Q: What does PET-OMat-S (machine-learned potential) give for TiTaNb2Rh4 in Amm2 (remark: without LO-TO splitting)?
A: The maximum zone-center phonon frequency (no LO-TO splitting) is 249 cm^-1.

Q: What does SevenNet-0 (machine-learned potential) give for ordered Sn0.125Ge0.125Si0.75 in R3m, no. 160 ((0001) in-plane biaxial strain of +3.6%) (remark: without LO-TO splitting)?
A: The maximum zone-center phonon frequency (no LO-TO splitting) is 401 cm^-1.

Task: estimate the rev-vdW-DF2 result for ω-columbium in P6/mmm, no. 191 (remark: without LO-TO splitting).
Answer: maximum zone-center phonon frequency (no LO-TO splitting) 191 cm^-1

Task: estimate the MACE-MPA-0+D3(BJ) (machine-learned potential) result for ordered In0.5Ga0.5S0.5Se0.5 in P3m1, no. 156 ((0001) in-plane biaxial strain of +2.4%) (remark: without LO-TO splitting).
Answer: maximum zone-center phonon frequency (no LO-TO splitting) 283 cm^-1

Task: estimate the r2SCAN meta-GGA result for tetragonal rutile tin(IV) oxide ((110) in-plane biaxial strain of -1%) (remark: without LO-TO splitting).
Answer: maximum zone-center phonon frequency (no LO-TO splitting) 785 cm^-1
Experimentally, unstrained SnO2 (rutile, P42/mnm) has a highest zone-centre phonon of 782 cm⁻¹ (single crystal, B2g).

Task: estimate the DFT (PBEsol) result for ferroelectric LiNbO3 in R3c (-3% uniaxial strain along [1-100]) (remark: without LO-TO splitting).
Answer: maximum zone-center phonon frequency (no LO-TO splitting) 880 cm^-1
When unstrained LiNbO3 (R-3) is measured, the highest zone-centre phonon is 738 cm⁻¹ (powder, Raman scattering).

Q: What does PBE+D3(BJ) give for trigonal Te in P3121 (-4.5% uniaxial strain along [1-100]) (remark: without LO-TO splitting)?
A: The maximum zone-center phonon frequency (no LO-TO splitting) is 127 cm^-1.
In the lab, unstrained Te (P3121) shows a highest zone-centre phonon of 141.2 cm⁻¹ (powder, Raman).

Q: What does MACE-MPA-0 (machine-learned potential) give for Ge2O6Sn in C222, no. 21 (remark: without LO-TO splitting)?
A: The maximum zone-center phonon frequency (no LO-TO splitting) is 906 cm^-1.

Q: What does MACE-MPA-0 (machine-learned potential) give for ordered In0.75Ga0.25N in P-43m, no. 215 (remark: without LO-TO splitting)?
A: The maximum zone-center phonon frequency (no LO-TO splitting) is 585 cm^-1.

Q: What does MACE-MPA-0 (machine-learned potential) give for the lead zirconium tin oxide Pb2ZrSnO6 in P4mm, no. 99 (remark: without LO-TO splitting)?
A: The maximum zone-center phonon frequency (no LO-TO splitting) is 695 cm^-1.

Task: estimate the PET-OMat-S (machine-learned potential) result for NbRuN2Br2 in P-6m2 (remark: doubtful: it relaxed to a cell whose proportions differ from the given one's by over 8%; without LO-TO splitting).
Answer: maximum zone-center phonon frequency (no LO-TO splitting) 766 cm^-1

Q: What does SevenNet-l3i5 (machine-learned potential) give for CdHgV2O7 in C2 (remark: without LO-TO splitting)?
A: The maximum zone-center phonon frequency (no LO-TO splitting) is 872 cm^-1.

Q: What does DFT (PBEsol) give for the thorium iridium silicide ThIr2Si2 in P4/nmm, no. 129 (remark: without LO-TO splitting)?
A: The maximum zone-center phonon frequency (no LO-TO splitting) is 440 cm^-1.

Task: estimate the PBE+SOC result for a 2D slab of Sc2Se2Te (in-plane strain: +2.4%, biaxial) (remark: without LO-TO splitting).
Answer: maximum zone-center phonon frequency (no LO-TO splitting) 248 cm^-1

Q: What does GFN1-xTB (tight binding) give for ordered Sn0.25Si0.75 in Fmm2, no. 42 (biaxially strained by +1.5% in the (010) plane, cell otherwise fixed) (remark: without LO-TO splitting)?
A: The maximum zone-center phonon frequency (no LO-TO splitting) is 444 cm^-1.

Q: What does DFT (PBE) give for CuSO4 (copper sulphate) in F-43m, no. 216 (remark: without LO-TO splitting)?
A: The maximum zone-center phonon frequency (no LO-TO splitting) is 1021 cm^-1.
Measurements on CuSO4 (Pnma) find a highest zone-centre phonon of 1195 cm⁻¹ (powder, Raman).

Q: What does DFT (PBE) give for InGaPAs in Pmm2 (+0.75% biaxial strain in the (001) plane) (remark: without LO-TO splitting)?
A: The maximum zone-center phonon frequency (no LO-TO splitting) is 303 cm^-1.

Task: estimate the MACE-MPA-0 (machine-learned potential) result for Ba2CaSn3O9 in Amm2 (remark: without LO-TO splitting).
Answer: maximum zone-center phonon frequency (no LO-TO splitting) 714 cm^-1

Q: What does EAM (force field) give for L10 NiFe in P4/mmm (-0.5% biaxial strain in the (001) plane) (remark: without LO-TO splitting)?
A: The maximum zone-center phonon frequency (no LO-TO splitting) is 297 cm^-1.

Task: estimate the r2SCAN meta-GGA result for CaF2-type cobalt disilicide (remark: without LO-TO splitting).
Answer: maximum zone-center phonon frequency (no LO-TO splitting) 350 cm^-1

Q: What does r2SCAN+SOC give for ScTe (scandium monotelluride) in Fm-3m, no. 225 (at the lattice parameters of ScSe) (remark: without LO-TO splitting)?
A: The maximum zone-center phonon frequency (no LO-TO splitting) is 304 cm^-1.

Q: What does MACE-MPA-0 (machine-learned potential) give for intermetallic Hf2Cd in I4/mmm, no. 139 (remark: without LO-TO splitting)?
A: The maximum zone-center phonon frequency (no LO-TO splitting) is 131 cm^-1.

Task: estimate the PET-OMat-S (machine-learned potential) result for intermetallic HfZr2Al in Fm-3m, no. 225 (remark: without LO-TO splitting).
Answer: maximum zone-center phonon frequency (no LO-TO splitting) 238 cm^-1

Task: estimate the PET-OMAD-S (machine-learned potential) result for Ge5Si in P-3m1 (-3% biaxial strain in the (0001) plane, other dimensions held) (remark: without LO-TO splitting).
Answer: maximum zone-center phonon frequency (no LO-TO splitting) 412 cm^-1